Calculated properties

- Cu2Sb [P4/nmm]: optB86b-vdW atomic volume 16.3 Å^3/atom [experiment: volume 16.28 Å³/atom (diffraction)]
- Er3Al5O12 garnet: HSEsol atomic volume 10.4 Å^3/atom [experiment: volume 10.78 Å³/atom (293 K, diffraction)]
- triclinic Ce6Si4S17 [P-1]: revPBE atomic volume 24.8 Å^3/atom [experiment: volume 23.41 Å³/atom (diffraction)]
- NiNb2O6 [Pbcn]: revPBE+D3 (remark: D3 may have made this false) atomic volume 11.2 Å^3/atom [experiment: volume 11.09 Å³/atom (diffraction)]